DFT results

- Na₂MoO₄ (Cmcm): DFT-r2SCAN frequency of the lowest Γ-point optical mode (negative values denote imaginary frequencies) 34.43 cm⁻¹
- trigonal Se (P3221): PBE+D3(BJ) a 4.040 Å, unit-cell parameter c 5.134 Å, density 5.421 g/cm^3, mean nearest-neighbour distance 2.445 Å, smallest first-neighbour distance of selenium 2.445 Å, longest Se–neighbour distance in the first coordination sphere 2.445 Å [measured: a = 4.366, c = 4.954 Å (hexagonal A8), density = 4.79 g/cm³ (α, blue, hexagonal, 293 K)]
- CaMn₂Sb₂ (P3̄m1), -2.4% biaxial strain in the (0001) plane: DFT-PBEsol atomic volume 23.6 Å^3/atom
- TaMo (Cmmm), -0.8% biaxial strain in the (001) plane: optB88-vdW density of states N(E) averaged over approximately EF ± 0.2 eV 0.690 states/eV per atom, avg. Fermi velocity vF 6.803 10⁵ m/s, E_strained − E_unstrained 1.967 meV atom⁻¹, mean biaxial stress (tension positive) -2.478 GPa
- Ca₂TiSnO₆ (Fm3̄m): MACE-MPA-0 (machine-learned potential) frequency of the lowest Γ-point optical mode (negative values denote imaginary frequencies) -222.3 cm⁻¹
- Ge₄S₂SeTe (I4̄m2): MACE-MPA-0 (machine-learned potential) E_f -0.15 eV/atom
- B1 LiCl: GW (G0W0@PBE) calculated minimum direct band gap 9.100 eV [measured: band gap = 9.4 eV (NaCl structure)]
- Hf₂ZrNbN₄ (Pmm2): MACE-MPA-0 (machine-learned potential) (remark: without LO-TO splitting) highest optical phonon frequency at Γ 489 cm⁻¹
- rock-salt NbN: DFT-r2SCAN density of states N(E) averaged over approximately EF ± 0.2 eV 0.478 states/eV per atom, avg. Fermi velocity vF 8.497 10⁵ m/s
- Sn₂CGe (P6₃mc), +1% biaxial strain in the (0001) plane: DFT-r2SCAN density of states N(E) averaged over approximately EF ± 0.2 eV 0.157 states/eV per atom
- NaYSi2O6 (P4/mmm): SevenNet-l3i5 (machine-learned potential) second-order elastic constant C44 162.1 GPa, νH 0.262, polycrystalline longitudinal sound velocity 8.948 km s⁻¹, S-wave velocity of the polycrystalline material 5.081 km s⁻¹, θD from the mean sound velocity 799.7 K
- alpha-BeCl₂ (Ibam), +1% biaxial strain in the (100) plane: r²SCAN+D3(BJ) atomic volume 22.1 Å^3/atom [measured: unstrained BeCl2 (Ibam): volume = 22.58 Å³/atom (diffraction)]
- Fe₂Re (P6₃/mmc): DFT-PBEsol (remark: doubtful: it includes the strain energy of another functional's geometry) E_f -0.05 eV/atom
- rock-salt KI, at 1.5 GPa: HSE06@PBE calculated band gap Eg 5.07 eV [measured: KI (Fm-3m) at ambient pressure: band gap = 6.3 eV]
- ScTaP₂ (P3m1): DFT-PBEsol E_f -1.14 eV/atom
- RhIrAl₂ (P4/mmm): DFT-PBE frequency of the lowest Γ-point optical mode (negative values denote imaginary frequencies) 117.3 cm⁻¹
- Ta₃VC₄ (P2₁/m), -2% biaxial strain in the (001) plane: LAK calculated band gap Eg 0.00 eV
- Pb₃ZrTi₂O₉ (Pmm2): DFT-PBE (remark: doubtful) effective mass of electrons 1.29 m0
- GeCO4 (Cc): DFT-PBE calculated minimum direct band gap 3.807 eV
- PtS (P42/mmc), +1.5% biaxial strain in the (100) plane: DFT-PBEsol E_strained − E_unstrained 7.562 meV atom⁻¹, mean biaxial stress (tension positive) 4.379 GPa
- Ge₅Si (Imm2), +1.5% biaxial strain in the (001) plane, other dimensions held: Tersoff (force field) (remark: without LO-TO splitting) highest optical phonon frequency at Γ 413 cm⁻¹
- Mg₂InAl₃O₈ (Cm), -2.4% biaxial strain in the (100) plane: DFT-PBEsol a 17.07 Å, lattice constant b 3.100 Å, unit-cell parameter c 5.403 Å, density 4.351 g/cm^3, mean nearest-neighbour distance 1.896 Å, smallest first-neighbour distance of aluminum 1.784 Å
- TiTa (Cmmm), -0.5% biaxial strain in the (010) plane: DFT-r2SCAN density of states at the Fermi energy 1.701 states/eV per atom, avg. Fermi velocity vF 3.601 10⁵ m/s, E_strained − E_unstrained 0.542 meV atom⁻¹, mean biaxial stress (tension positive) -0.980 GPa
- Fe7PtPd6 (P4/mmm): EAM (force field) second-order elastic constant C44 86.02 GPa, νH 0.359, polycrystalline longitudinal sound velocity 4.815 km s⁻¹, S-wave velocity of the polycrystalline material 2.260 km s⁻¹, θD from the mean sound velocity 319.8 K